Computed values

Pb4SSeTe2 in R3m, Al on the Pb site (Al(Pb)) (next to 3 Se and 3 Te), 25% Al substitution by GGA-PBEsol → theoretical highest occupied to lowest unoccupied eigenvalue gap 0.000 eV
Cd4SeTe3 in Cm, (010) facet, 9.2 Å thick layer by GGA-PBEsol → valence band maximum below the vacuum level 5.54 eV
elpasolite Rb2KCrF6 by GGA-PBEsol → net magnetization 0.30 μB/atom
GaAl2Sb3 in P3m1, (11-20) facet, 8.8 Å thick layer by GGA-PBE → conduction band minimum below the vacuum level 4.00 eV
NbWS4 in P-6m2, neutral missing Nb atom (V(Nb)), supercell size: 24 atoms, reference: pure elements by GGA-PBE (remark: doubtful: it includes the strain energy of another functional's geometry) → defect formation energy 5.35 eV
BiAs2SbSe3Te3, sheet by HSE (remark: doubtful) → valence band maximum below the vacuum level 5.54 eV
CaCuO2 in P4/mmm, Y substituting for Ca, 1 in 8 by MACE-MPA-0 (machine-learned potential) → energy of substitution -1.98 eV
VGe2Sb in R3m, (11-20) facet, 5.4 Å thick layer by GGA-PBEsol → average nearest-neighbour interatomic distance 2.510 angstrom, slab thickness d between the centres of the outermost atoms 4.426 angstrom
Ir2SbAsS2 in P2_1, (001) facet, 5.9 Å thick layer by HSE06@PBE → conduction band minimum below the vacuum level 4.38 eV
SnSiC2 in R3m by PET-OMat-S (machine-learned potential) → isotropic shear modulus μ (Hill approximation) 117.6 GPa, VRH Young's modulus 282.1 GPa, elastic tensor component C11 322.8 GPa, elastic tensor component C12 75.52 GPa, elastic tensor component C13 57.74 GPa, elastic tensor component C33 383.1 GPa
ilmenite-type MgSnO3 in R-3, (0001) facet, 4.6 Å thick layer by DFT-LDA → average nearest-neighbour interatomic distance 1.922 angstrom, slab thickness d between the centres of the outermost atoms 3.129 angstrom, separation of the closest pair of atoms 1.890 angstrom
rock-salt ScS in Fm-3m by PET-OMAD-S (machine-learned potential) → mean atomic volume 17.0 Å3/atom; vs experiment: volume = 17.23 Å³/atom (diffraction)
AgCuIn4 in I422, Pt on the Ag site (Pt(Ag)), on 1 of 4 sublattice sites by DFT-LDA (remark: doubtful: it includes the strain energy of another functional's geometry) → energy of substitution -1.32 eV
Hf2TaC3 in C2/m, (100) facet, 20.4 Å thick layer by GGA-PBE (remark: doubtful: it includes the strain energy of another functional's geometry) → surface energy 1.64 J m-2
MoSe2, freestanding sheet by GGA-PBEsol → valence band maximum below the vacuum level 5.36 eV
HfSTe in P3m1, P on the S site (P(S)), on 1 of 9 sublattice sites by r²SCAN+D3(BJ) → energy of substitution 1.83 eV
PbCaZrTiO6 in I-4 by GGA-PBE (remark: doubtful) → directional harmonic mean hole mass ⟨1/mh*⟩⁻¹ 1.412 mₑ
C11b Hf2Cu, (100) facet, 4.7 Å thick layer by GGA-PBEsol → surface energy 2.23 J m-2
In3Ga3Se4Te2 in Cm by DFT-LDA → theoretical E_gap 0.20 eV
Ge3Si3N8 in R3, C on the N site (C(N)) (next to 3 Si), on 1 of 16 sublattice sites by AM05 → net magnetic moment of the simulation cell (spin only) 1 μB, largest local magnetic moment (spin contribution) 0.328 μB
GaBAs2 in P3m1, (11-20) facet, 3.7 Å thick layer by GGA-PBE → conduction band minimum below the vacuum level 3.99 eV
WMoTe4 in Pm by PBE+D3(BJ) → cell length a 6.290 angstrom, unit-cell parameter b 3.474 angstrom, c lattice constant 13.36 angstrom
W in Im-3m, (111) facet, 10.1 Å thick layer by RPBE (remark: doubtful: it includes the strain energy of another functional's geometry) → surface energy 3.48 J m-2; vs experiment: W (Im-3m): mean surface energy = 2.9 J/m²
TiNbCu2 in P2/m, (100) facet, 9.6 Å thick layer by r²SCAN → electronic density of states near the Fermi level (within about 0.2 eV) 1.000 states/eV per atom
LaCeB4C4 in P4/m by GGA-PBE (remark: doubtful: the cells may be in different spin or electronic states, so their differences needn't come from the stated change) → formation energy -0.48 eV/atom
Mg2Pb3SnS6 in P3m1, Te on the S site (Te(S)) (site 2 of 6), on 1 of 18 sublattice sites by GGA-PBE → theoretical highest occupied to lowest unoccupied eigenvalue gap 0.114 eV
Sn, (001)-cut slab, approximately 9 Å thick, with As on the outermost Sn sites by r²SCAN → electronic density of states near the Fermi level (within about 0.2 eV) 0.620 states/eV per atom
cubic Laves phase ZrMo2, neutral missing Mo atom (V(Mo)), molybdenum-rich, 24 atoms/cell by GGA-PBEsol → defect formation energy 3.47 eV
Sn4GeSi3 in Pmm2, As on the Si site (As(Si)) (site 1 of 3), 16.7% As substitution by GGA-PBEsol → theoretical highest occupied to lowest unoccupied eigenvalue gap 0.000 eV
Si2CGe in P3m1, (11-20) surface, 5.1 Å film by GGA-PBEsol → surface energy 0.74 J m-2
Nb2W2MoS10, As on the S site (As(S)) (site 4 of 5) in a sheet, on 1 of 20 sublattice sites by MACE-MPA-0 (machine-learned potential) → energy of substitution 1.58 eV
clausthalite (PbSe), (110) facet, 8.8 Å thick layer by HSE → theoretical Eg (direct) 1.793 eV; vs experiment: bulk PbSe (rocksalt, Fm-3m): smallest direct gap = 0.29 eV (300 K, direct)